[PBEsol+D3(BJ)] Se [P3_121], +3% biaxial strain in the (0001) plane: wavenumber of the lowest-lying optical phonon at the Brillouin zone centre (negative if imaginary) = 136.9 cm-1
[PBE+D3(BJ)] trigonal Te [P3_221] (remark: without LO-TO splitting): highest-frequency Γ mode without LO–TO splitting = 127 cm-1 [observed: highest zone-centre phonon 142 cm⁻¹ (Raman)]
[LDA] LiNbO3 [C2/m] (remark: doubtful: the k-points may have missed a band edge, or a crossing of bands): effective mass of electrons = 4.85 m0
[PET-OMat-S (machine-learned potential)] zinc-blende BeO, -1.6% biaxial strain in the (111) plane: average volume per atom = 6.9 Å3/atom [observed: unstrained BeO (P63mc): volume 6.90 Å³/atom (diffraction)]
[PBE+U] Cr3F12Sb [Im-3m]: largest atomic spin magnetic moment = 2.930 μ_B
[PET-OMAD-S (machine-learned potential)] Ge2Pt [Pnnm]: average volume per atom = 17.4 Å3/atom [observed: volume 17.39 Å³/atom (diffraction)]
[LDA] S3SeTaW [P3m1] (remark: doubtful: it includes the strain energy of another functional's geometry): E_f = -1.02 eV atom⁻¹
[MACE-MPA-0+D3(BJ) (machine-learned potential)] Na2ZnPbO4 [C2221]: wavenumber of the lowest-lying optical phonon at the Brillouin zone centre (negative if imaginary) = 40.08 cm-1
[PBEsol] Ba2NbSe6Sn [P4/mmm]: crystal density = 5.681 g/cm3, average nearest-neighbor distance ⟨d_NN⟩ = 2.768 Å, unit-cell parameter a = 5.175 Å, c-axis length = 10.48 Å, Nb-site bond length averaged over the 6 nearest neighbours = 2.561 Å
[PBE] HfO7Sr3Ti [I4mm] (remark: doubtful: it includes the strain energy of another functional's geometry): E_f = -3.18 eV atom⁻¹
[PBE] Mn2P [P-62m]: electronic density of states near the Fermi level (within about 0.2 eV) = 0.875 states/eV per atom, spin polarization around the Fermi energy = 49.10 %, largest atomic spin magnetic moment = 2.606 μ_B [observed: ordered moment 1.68 μB (hexagonal, for Mn, 4.2 K, Mn II site)]
[EAM (force field)] CuFe [P-6m2]: arithmetic mean of the Voigt and Reuss shear moduli = 33.38 GPa, VRH Young's modulus = 92.46 GPa, elastic stiffness constant C11 = 186.3 GPa, elastic stiffness constant C12 = 138.3 GPa, elastic stiffness constant C13 = 75.45 GPa, elastic stiffness constant C33 = 253.7 GPa
[PBE] C3N3Nb5Ti [Cm]: average volume per atom = 10.9 Å3/atom
[PBE] H3NaOW [P-1]: E_f = -0.40 eV atom⁻¹
[HSE06@PBE] GeS, two-dimensional crystal, on the lattice of GeSe: computed direct band gap = 2.153 eV
[LDA] Cu3Sn [P6_3/mmc], -3% biaxial strain in the (0001) plane, other dimensions held: electronic density of states near the Fermi level (within about 0.2 eV) = 0.239 states/eV per atom, average in-plane stress (tensile positive) = -10.90 GPa